First-principles data

With PET-MAD-S 1.6 (machine-learned potential), we obtain for KSc₂CuO₄ [C2/m, #12] (4 GPa) an average volume per atom of 13 A^3/atom.
Calculations on Hf₂CN [R3̄m, #166] (ε_biax = +1% in the (112̄0) plane) with revTPSS yield a N(E) within ~0.2 eV of EF of 0.226 states/eV per atom and a mean Fermi velocity ⟨vF⟩ of 8.980 10⁵ m/s.
With GGA-PBEsol, we obtain for Al₂PAs [P3m1, #156] (ε_biax = -0.75% in the (0001) plane) a min. optical phonon freq. at Γ (imag. as negative) of 47.41 cm^-1, a one-third of the trace of the high-frequency dielectric tensor of 8.871, a n_avg (long-wavelength limit, mean over directions) of 2.978 and a Δn (ne − no) of 0.012.
With GGA-PBEsol, we obtain for 2H-CuScO₂ an average volume per atom of 13 A^3/atom. In experiments on it, the volume is 12.74 Å³/atom (290 K, diffraction).
Calculations on BaSrZr2O6 [Amm2] (+3.6% biaxial strain in the (001) plane, other dimensions held) with SevenNet-0 (machine-learned potential) yield an E_strain of 39.61 meV atom⁻¹ and an average of the two in-plane principal stresses (tension taken as positive) of 10.71 GPa.
Calculations on fcc Co with r²SCAN yield a bulk modulus of 210 GPa. Experimentally, it has a bulk modulus of 182 GPa (300 K).
Calculations on SnSi₇ [P4̄3m, #215] with MS2 yield an average volume per atom of 22 A^3/atom.
With GGA-PBEsol, we obtain for δ′-NbN (initial structure: NiAs type) a N(E) within ~0.2 eV of EF of 0.304 states/eV per atom, a mean Fermi velocity ⟨vF⟩ of 4.599 10⁵ m/s and an energy relative to the rock-salt phase of -16.98 meV atom⁻¹.
With BLYP+D3, we obtain for PbMg2SeTe2 [Imm2] (-1% uniaxial strain along [010]) an E_strain of 0.136 meV atom⁻¹ and a uniaxial stress (+ tensile, − compressive) of -0.116 GPa.
With revPBE, we obtain for MnMo3P4 [P-6m2] (at 7.5 GPa) a N(E) within ~0.2 eV of EF of 0.468 states/eV per atom, a highest spin magnetic moment among all atomic sites of 0.001 μ_B and a spin polarization P close to the Fermi level of 7.31 %.
Calculations on CaLa₂S₄ [I4̄2d, #122] (ε_biax = +2% in the (001) plane) with GGA-PBEsol yield a static dielectric constant of 22.
Calculations on LaCr₂B₆ [Immm, #71] (lattice parameters set to ThCr₂B₆ values) with MS2 yield a N(E) within ~0.2 eV of EF of 0.435 states/eV per atom.
Calculations on Nb₃Si [Pm3̄m, #221] with r²SCAN yield an average volume per atom of 17 A^3/atom. Experimentally, it has a volume of 18.79 Å³/atom (diffraction).
Calculations on B1 HfN (ε_biax = -1.5% in the (001) plane) with GGA-PBEsol (remark: without LO-TO splitting) yield an ω_max(Γ) of 556 cm^-1.
Calculations on a sheet of AlIn₄GaTe₃Se₃ (biaxially strained in plane by -0.75%) with GGA-PBEsol yield an E_strain of 1.182 meV atom⁻¹ and an avg. in-plane σ2D (tension > 0) of -0.550 N/m.
Calculations on BaTe₃ [P4̄2₁m, #113] (-1.2% uniaxial deformation along [100]) with GGA-PBEsol yield an E_strain of 0.454 meV atom⁻¹ and a uniaxial stress (+ tensile, − compressive) of -0.367 GPa.
With PBE+D3(BJ), we obtain for InAlB₂N₄ [P3m1, #156] a ρ of 4.252 g cm⁻³, an avg. NN distance rNN of 1.803 Å, a unit cell dimension a of 2.650 Å, a unit cell dimension c of 14.10 Å and a mean distance d_avg of the 3 nearest atoms from the In site of 2.413 Å.
Calculations on TiGa₈ [I4/mmm, #139] with GGA-PBE yield an average volume per atom of 18 A^3/atom.
With GGA-PBE, we obtain for Mn₂Fe₂PdNi₃ [Pmmm, #47] (-1.5% uniaxial deformation along [010]) a unit cell dimension a of 3.565 Å, a b of 3.719 Å, a unit cell dimension c of 7.501 Å, a ρ of 8.417 g cm⁻³, an avg. NN distance rNN of 2.546 Å and a smallest first-neighbour distance of nickel of 2.526 Å.
With RPBE, we obtain for PtCoB₂ [Pmn2₁, #31] a N(E) within ~0.2 eV of EF of 0.401 states/eV per atom.
With GGA-PBEsol, we obtain for InAlO₃ [I4/mcm, #140] a ρ of 6.354 g cm⁻³, an avg. NN distance rNN of 1.938 Å, a unit cell dimension a of 5.252 Å, a unit cell dimension c of 7.192 Å and a mean distance d_avg of the 12 nearest atoms from the In site of 2.619 Å.
With GGA-PBE, we obtain for MgCo₆Ge₂Si₄ [P6/mmm, #191] a net magnetic moment μ of 0.0 μB per atom.
Calculations on TaNbAsP [Imm2] with rev-vdW-DF2 yield an average volume per atom of 17 A^3/atom.
With LDA, we obtain for Heusler Co₂FeGe [Fm3̄m, #225] a mean Fermi velocity ⟨vF⟩ of 2.960 10⁵ m/s and a highest spin magnetic moment among all atomic sites of 2.934 μ_B.
Calculations on Sn₃PtSe₈ [C2/m, #12] with LDA yield a computed minimum direct band gap of 0.678 eV.
Calculations on Cu3Au-type VIr₃ with SCAN yield an average volume per atom of 13 A^3/atom. Experiment gives VIr3 (Pm-3m) a volume of 13.83 Å³/atom (diffraction).
Calculations on ZrSnO₄ [C2, #5] (ε_biax = +1.5% in the (001) plane) with r²SCAN yield a computed VBM–CBM gap of 3.2 eV.
Calculations on AgCu₃O₂ [R3̄m, #166] with GGA-PBE yield a min. optical phonon freq. at Γ (imag. as negative) of 82.05 cm^-1.
With PET-OMAD-S (machine-learned potential), we obtain for Tl6NbAsSe8 [P-43m] (-2% biaxial strain in the (001) plane) an average volume per atom of 28 A^3/atom.
Calculations on AgInOTe [P3m1, #156] with GGA-PBE yield an average volume per atom of 23 A^3/atom.
With GGA-PBE, we obtain for tetragonal BaTiO3 [P4mm] (-1% biaxial strain in the (001) plane) (remark: without LO-TO splitting) an ω_max(Γ) of 600 cm^-1. As measured, unstrained BaTiO3 (P4mm) has a highest zone-centre phonon of 519 cm⁻¹ (polycrystal, Raman).
Calculations on ZnAl2ZrN4 [Pm] with GGA-PBEsol yield a smallest first-neighbour distance of zinc of 2.008 Å and a longest Zn–neighbour distance in the first coordination sphere of 2.037 Å.